First-principles data

Compound & Symmetry & System & Method & Remark & Result & experiment \\
\hline
Ce₂SbTe & P4/mmm, No. 123 & - & r2SCAN+rVV10 & - & maximum local magnetic moment 1.11 μ_B; spontaneous magnetization 0.20 T; abs(P(E_F)) 43 %; energetic preference for ferromagnetism over the lowest-lying alternative ordering 4 meV per magnetic atom & - \\
Mg₂₆CrO₂₇ & I4/mmm, No. 139 & - & HSE06 hybrid DFT & - & calculated band gap 2.94 eV & - \\
ScOs3B4 & Cmcm & face: (0 0 1) & r2SCAN+rVV10, with faces that PET-OMat relaxed and DFT didn't & - & nanoparticle formation energy at a size of 5 nm, from slabs relaxed only with a machine-learned interatomic potential -0.292 eV atom⁻¹ & - \\
LiRhAl2 & Fm-3m & (111) surface, another cut & r2SCAN+rVV10 & - & surface energy 1.55 J/m² & - \\
Sr₂CuO₂Cl & R-3m, No. 166 & - & HSE06 hybrid DFT & - & calculated band gap 4.23 eV & - \\
BaAlGeH & P3m1 & - & DFT (PBEsol) & - & net spin moment 0.00 μB/atom & - \\
YGeBr & P-3m1, No. 164 & - & r2SCAN+D4 & - & ρ 5.00 g/cc; electronic DOS g(E_F) 0.27 per eV per atom & - \\
CeOs2B2 & Fddd & compare: elements & DFT-LDA & - & DFT-LDA atomic volume 14.33 A^3/atom; LDA formation energy -0.397 eV atom⁻¹; LDA max. site moment 0.00 μ_B & - \\
SrGaGeH & P3m1, No. 156 & (0001) slab & r2SCAN+rVV10 & may be polar & surface energy 0.83 J/m² & - \\
PtCu₂₆ & Fm-3m, No. 225 & - & r2SCAN meta-GGA & - & net spin moment 0.00 μB/atom & - \\
Y₂SbTe & P4/mmm, No. 123 & (001) slab & r2SCAN+rVV10 & - & surface energy 0.67 J/m² & - \\
oldhamite (CaS) & - & - & r2SCAN meta-GGA & - & calculated band gap 2.80 eV & band gap = 4.41 eV \\
Pa₃Al & I4/mmm, No. 139 & - & r2SCAN+rVV10 & - & atomic volume 22.4 A^3/atom & - \\
AlB2-type ZrB₂ & P6/mmm, No. 191 & (11-22) slab & r2SCAN+rVV10 & - & surface energy 3.36 J/m² & - \\
wurtzite GaN & - & zinc substituting for gallium & the study of a defect (r2SCAN, against HSE06's band edges, with one trapped carrier's self-interaction removed) & - & formation energy of the defect with the Fermi level at mid-gap, under growth conditions that favour it 1.57 eV & - \\
HfCu₂Zn & Fm-3m, No. 225 & - & r2SCAN+rVV10 & - & atomic volume 14.1 A^3/atom & - \\
Tl₃PO₄ & P6₃, No. 173 & - & r2SCAN meta-GGA & - & equilibrium crystal shape (ECS) elongation 1.85; particle flatness (Wulff model) 1; area-averaged γ of the equilibrium crystal shape (ECS) 0.20 J/m²; formation energy E_f of 5 nm NPs -1.646 eV atom⁻¹; ECS sphericity 0.88 & - \\
Sc₂Au & Pnma, No. 62 & (101) slab & DFT-LDA & - & WF 3.77 eV & - \\
antiperovskite La3InO & Pm-3m & (100) surface & r2SCAN+rVV10 & - & surface energy 1.07 J/m² & - \\
β-Ga2O3 & C2/m & N on O's site & r2SCAN, against HSE06's band edges & - & depth ΔE of the deepest defect level from the closer of E_c and E_v 1.74 eV; donor ionization energy ΔE_D from the conduction band edge 3.04 eV; acceptor transition level of the dopant relative to the valence-band maximum 1.74 eV & - \\
wurtzite AlN & P63mc & - & HSE06 hybrid DFT & - & calculated E_g (direct) 5.62 eV & band gap = 6.0 eV (hexagonal) \\
Ca2MgIr2 & Immm & - & r2SCAN meta-GGA & the magnetic order is undecided & net spin moment 0.11 μB/atom & - \\
hexagonal TaB₂ & - & - & DFT-LDA & - & atomic volume 8.8 A^3/atom & volume = 8.98 Å³/atom (diffraction) \\
Sr₂AuO₂Br & R-3m, No. 166 & - & r2SCAN+rVV10 & - & net spin moment 0.00 μB/atom & - \\
beta-Li₃PO₄ & - & - & r2SCAN meta-GGA & - & equilibrium crystal shape (ECS) elongation 1.54; particle flatness (Wulff model) 1.16; fractional area of the dominant set of symmetry-equivalent faces on the Wulff polyhedron 53 %; area-averaged γ of the equilibrium crystal shape (ECS) 0.67 J/m²; formation energy E_f of 5 nm NPs -2.531 eV atom⁻¹; ECS sphericity 0.85 & - \\
YAlCl & P-3m1 & - & r2SCAN+rVV10 & - & net spin moment 0.00 μB/atom & - \\
ThCr2Si2-type SrCo₂Si₂ & - & (105) slab, non-spin-polarized & r2SCAN+rVV10 & - & surface energy 1.64 J/m² & - \\
Na₇Lu₈CuS₁₆ & Cm, No. 8 & element: Cu & r2SCAN, harmonic & - & r2SCAN frequency of the lowest optical mode at Γ (negative values denote imaginary frequencies) 40 cm⁻¹; max. phonon frequency at q = 0 (r2SCAN, without NAC) 317 cm⁻¹; minimum r2SCAN phonon frequency at cell-doubling zone-boundary points (negative if imaginary) 27 cm⁻¹; largest imaginary phonon frequency (r2SCAN, given as negative, 0 if none) 0 cm⁻¹; highest phonon frequency calculated with r2SCAN 321 cm⁻¹; ⟨ω_ph⟩ (r2SCAN) 183 cm⁻¹ & - \\
HfAu₂Zn & Fm-3m, No. 225 & - & r2SCAN+rVV10 & - & modulus of elasticity in shear 21 GPa; Young's modulus E 61 GPa & - \\
Ga₂₇As₂₆S & F-43m, No. 216 & - & r2SCAN meta-GGA & - & modulus of elasticity in shear 39 GPa; Young's modulus E 98 GPa & - \\
Ca₁₅CrS₁₆ & I4/mmm, No. 139 & - & r2SCAN meta-GGA & the magnetic order is undecided & maximum local magnetic moment 3.60 μ_B; spontaneous magnetization 0.06 T; energetic preference for ferromagnetism over the lowest-lying alternative ordering 0.0 meV per magnetic atom & - \\
Mg26CoO27 & Fm-3m & - & r2SCAN meta-GGA & the magnetic order is undecided & maximum local magnetic moment 2.55 μ_B; spontaneous magnetization 0.07 T & - \\